First-principles data

| Formula | Space group | Case | Theory | Remark | Result | lab value |
|---|---|---|---|---|---|---|
| SnGe₄Si₇ | P3m1, #156 | +1.5% biaxial strain in the (0001) plane | GGA-PBEsol | - | V/N 22.5 Å³/atom | - |
| RbTlCu₂H₄ | F-43m, #216 | - | LDA | - | V/N 13.1 Å³/atom | - |
| C22H14N2 | P21/c | at 1 GPa | BEEF-vdW | - | V/N 9.5 Å³/atom | C22H14N2 (P21/c) at ambient pressure: volume 9.59 Å³/atom (293 K, diffraction) |
| Sr₂NiPtO₆ | P-3m1, #164 | - | WC | - | average electron effective mass 1.24 m0 | - |
| LaHfSbO₆ | P312, #149 | - | MS1 | - | V/N 14.5 Å³/atom | - |
| ordered Mg₀.₁₂₅Cd₀.₈₇₅Te | I-42m, #121 | - | PET-OMAD-S (machine-learned potential) | - | ΔE_f -0.43 eV/atom | - |
| Ba₃CaHf₂O₈ | P-3m1, #164 | - | MACE-MPA-0 (machine-learned potential) | - | V/N 18.6 Å³/atom | - |
| Mg₂Ti₃GaO₈ | R-3m, #166 | - | optPBE-vdW | doubtful: it includes the strain energy of another functional's geometry | ΔE_f -2.86 eV/atom | - |
| Mn₅Sn₆ | Immm, #71 | - | GGA-PBEsol | not the ground state | magnetization M 1.25 μB/atom | - |
| UHf₂O₆ | C2/m, #12 | - | r²SCAN | - | magnetization M 0.22 μB/atom | - |
| Sc₃HfAg₄ | P4/mmm, #123 | - | GGA-PBEsol | - | calculated bandgap 0.00 eV | - |
| MgGeO₃ | R3, #146 | -1.2% biaxial strain in the (0001) plane | rigid-ion Morse (force field) | - | V/N 9.5 Å³/atom | unstrained MgGeO3 (C2/c): volume 10.88 Å³/atom (293 K, diffraction) |